DFT results

rhombohedral Hf₃Ta₃Bi₂ (R32) was studied in r2SCAN, where its bulk modulus K equals 129 GPa.

Within r2SCAN, cubic LiMn₂Ga (Fm-3m) is found to have a bulk modulus K of 71 GPa.

Within r2SCAN+U, NiB2O4 (C2/c) is found to have a bulk modulus K of 162 GPa.

triclinic Li₁₁Nb₁₂O₃₆ (P1) was studied in r2SCAN, where its bulk modulus K equals 111 GPa.

Within r2SCAN+rVV10, orthorhombic Tl₃In₂O₅(OH)₅ (Pmn2₁) is found to have a bulk modulus K of 122 GPa.

triclinic NiCO₃·5H₂O (P1) was studied in r2SCAN+rVV10, where its bulk modulus K equals 36 GPa.

Measurements on PbMoO4 (I41/a) find a bulk modulus of 64 GPa (scheelite type, high-pressure unit-cell compression). wulfenite (PbMoO₄) was studied in r2SCAN, where its bulk modulus K equals 76 GPa.

monoclinic Li₂Ti₃VN₆ (Pm) was studied in r2SCAN, where its bulk modulus K equals 142 GPa.

monoclinic Au₃BO₄ (C2) was studied in r2SCAN, where its bulk modulus K equals 96 GPa.

Within r2SCAN, tetragonal VCo₃Ni₄ (I4/mmm) is found to have a bulk modulus K of 210 GPa.

Measurements on ZnSnSb2 (I-42d) find a bulk modulus of 52.6 GPa (polycrystal, from pulse-echo speeds of sound extrapolated to zero porosity). rhombohedral ZnSnSb₂ (R3m) was studied in r2SCAN+rVV10, where its bulk modulus K equals 48 GPa.

Measurements on MnCr2O4 (Fd-3m) find a bulk modulus of 212 GPa (powder, 300 K, synchrotron XRD in helium-loaded diamond-anvil cell). Within r2SCAN+U, MnCr2O4 (Fd-3m) is found to have a bulk modulus K of 187 GPa.

LiCa2Mn2P3 (Cmcm) was studied in r2SCAN, where its bulk modulus K equals 55 GPa.

rhombohedral Ga₂SnTe (R3m) was studied in r2SCAN+rVV10, where its bulk modulus K equals 45 GPa.

orthorhombic Cr₃CoB₂ (Fmm2) (no spin) was studied in r2SCAN, where its bulk modulus K equals 317 GPa.

Within r2SCAN, triclinic Al₂V₂O₇ (P-1) (no spin) is found to have a bulk modulus K of 218 GPa.